{"formula": "PSF3", "sg": "R3m", "xc": "r2SCAN+D4", "calculated VBM–CBM gap [eV]": 5.49}
{"formula": "BaBiO2Cl", "sg": "Cmcm", "xc": "an optimally tuned hybrid (PBE-based, with a spin-orbit correction)", "calculated optimally tuned hybrid-functional separation between the lowest direct gap and the fundamental gap [eV]": 0.02}
{"formula": "triclinic H₁₂O₂₀K₃LiS₄", "sg": "P1", "xc": "r2SCAN+rVV10", "total magnetic moment per atom [μ_B/atom]": 0.00}
{"formula": "zinc-blende cadmium(II) selenide", "xc": "AFQMC on cohesion (against r2SCAN)", "ΔE_coh (AFQMC − DFT) [eV/atom]": 0.03}
{"formula": "triclinic Fe₅Na₂F₁₂", "sg": "P1̄", "xc": "r2SCAN+U", "heat of formation [eV/atom]": -2.58}
{"formula": "orthorhombic rubidium calcium tantalate (RbCa₂Ta₃O₁₀)", "sg": "Amm2", "xc": "DFT (r2SCAN)", "V/N [Å^3/atom]": 14.4, "experimental value": "RbCa2Ta3O10 (P4/mmm): volume = 13.99 Å³/atom (diffraction)"}
{"formula": "rhombohedral potassium hexafluorovanadate(V) (KVF₆)", "sg": "R3̄m", "xc": "DFT-PBE", "mass per unit volume [g cm⁻³]": 2.68, "ΔE vs. competing phases [meV per atom]": 6, "cohesive energy [eV/atom]": 4.52}
{"formula": "Li4AuCl5", "sg": "P2/c", "xc": "r2SCANh", "calculated VBM–CBM gap [eV]": 3.65}
{"formula": "rhombohedral RuV₄C₃", "sg": "R3̄m", "xc": "DFT (r2SCAN)", "mass per unit volume [g cm⁻³]": 6.98, "ΔE vs. competing phases [meV per atom]": 80, "cohesive energy [eV/atom]": 6.48, "total density of states (TDOS) at EF [per eV per atom]": 0.52}
{"formula": "hexagonal TlLiPo", "sg": "P6₃mc", "xc": "r2SCAN+rVV10", "bulk elastic modulus [GPa]": 27}
{"formula": "orthorhombic ScMnRbF₆", "sg": "Ima2", "xc": "DFT (r2SCAN)", "mass per unit volume [g cm⁻³]": 3.09, "ΔE vs. competing phases [meV per atom]": 31, "cohesive energy [eV/atom]": 5.02}
{"formula": "SmIr4B4", "sg": "P42/n", "xc": "DFT-PBE", "V/N [Å^3/atom]": 13.0}